DFT results

- InGa3BAs5 (R3m): r2SCAN meta-GGA density of states within about 0.2 eV of the Fermi level 0.026 states/eV per atom
- lanthanum scandium aluminum oxide (LaScAl$_{2}$O$_{6}$) (Imm2), +1.6% biaxial strain in (001), no Poisson relaxation: r2SCAN meta-GGA mean electron mass 1.66 electron masses
- NaCrS2 (P-3m1), on the lattice of NaCrSe2: HSE06 hybrid DFT largest spin moment on one atom 3.077 μB [experiment: unstrained NaCrS2 (O3-type layered, rhombohedral, R-3m): ordered moment 3 μB (for Cr, quoted experimental value)]
- Au-Zn-Ga compound Au$_{2}$ZnGa$_{3}$ (Pn$\bar{3}$m): MACE-MPA-0 (machine-learned potential) lowest optical phonon at the zone centre (negative if imaginary) 46.35 cm⁻¹
- Ti-Ta-Ir compound Ti$_{2}$TaIr (Ama2): PET-MAD-S 1.6 (machine-learned potential) volume 16 Å³ per atom
- iron scandium silicide (FeSc$_{2}$Si$_{2}$) (Immm): HSE06 hybrid DFT theoretical band gap 0.0 eV
- Y$_{6}$AsP$_{4}$Bi (C2/m): LDA (VWN) density of states within about 0.4 eV of the Fermi level 0.159 states/eV per atom
- NpGa3 (Pm-3m): PBEsol+SOC net moment 0.0 μB per atom
- C$_{14}$H$_{14}$N$_{4}$O$_{4}$ (P$\bar{1}$), at 1 gigapascals: DFT-LDA theoretical smallest direct gap 1.459 eV
- Ti-Sn compound Ti$_{3}$Sn (Pm$\bar{3}$m): MACE-MPA-0 (machine-learned potential) shear modulus (Hill average) 38.54 GPa, Young's modulus (Hill average) 103.9 GPa, elastic constant C11 130.8 GPa, elastic constant C12 105.5 GPa, elastic constant C44 77.71 GPa, Poisson's ratio (Hill average) 0.348
- C$_{7}$H$_{10}$O$_{5}$ (P2$_{1}$), at 1.5 gigapascals: HSE06+D3(BJ) volume 8 Å³ per atom [experiment: C7H10O5 (P21) at ambient pressure: volume 8.64 Å³/atom (293 K, diffraction)]
- magnesium vanadium oxide (Mg$_{2}$VO$_{3}$) (Immm): N12-SX theoretical band gap 3.4 eV
- Mn-Ni-Ga compound Mn$_{4}$NiGa$_{5}$ (P4/mmm): PET-OMat-S (machine-learned potential) elastic constant C44 80.94 GPa, Poisson's ratio (Hill average) 0.254, longitudinal speed of sound in a polycrystal 4.848 km/s, transverse speed of sound in a polycrystal 2.784 km/s, elastic Debye temperature 389.4 K
- Y4SiGeSe2 (Cmmm): DFT-LDA density of states within about 0.2 eV of the Fermi level 0.208 states/eV per atom
- ZrS5 (Cmcm): r2SCAN meta-GGA (remark: doubtful: it includes the strain energy of another functional's geometry) energy of formation -0.8 eV per atom
- Fe6IrSi (R-3m): r2SCAN+rVV10 net moment 2.1 μB per atom
- Ti-Mo compound Ti$_{3}$Mo$_{5}$ (P4/mmm): PET-MAD-S 1.6 (machine-learned potential) lowest optical phonon at the zone centre (negative if imaginary) 60.55 cm⁻¹
- BScN$_{2}$ (P$\bar{3}$m1): r2SCAN meta-GGA theoretical band gap 0.5 eV
- C$_{5}$H$_{9}$I$_{4}$Hg$_{2}$NO$_{2}$ (P1): HSE06+D3 theoretical band gap 3.6 eV
- hafnium tantalum oxide (HfTaO$_{4}$) (C2/m): PET-OMat-S (machine-learned potential) shear modulus (Hill average) 30.96 GPa, Young's modulus (Hill average) 87.87 GPa, Poisson's ratio (Hill average) 0.419, longitudinal speed of sound in a polycrystal 5.159 km/s, transverse speed of sound in a polycrystal 1.927 km/s, elastic Debye temperature 269.8 K
- Tl2CrF6 (P-3m1): AM05 density of states within about 0.2 eV of the Fermi level 0.779 states/eV per atom, spin polarisation near the Fermi level 100 %, largest spin moment on one atom 1.939 μB
- plutonium ruthenium silicide (PuRu$_{2}$Si$_{2}$) (Fmmm), +1.2% (001) biaxial strain: PET-OMat-S (machine-learned potential) (remark: not the ground state) volume 17 Å³ per atom
- magnesium lanthanum oxide (MgLa$_{2}$O$_{4}$) (Cmce): HSE06 hybrid DFT mean electron mass 1.01 electron masses
- lanthanum copper selenide (LaCuSe$_{3}$) (R$\bar{3}$c): MACE-MPA-0 (machine-learned potential) energy of formation -1.0 eV per atom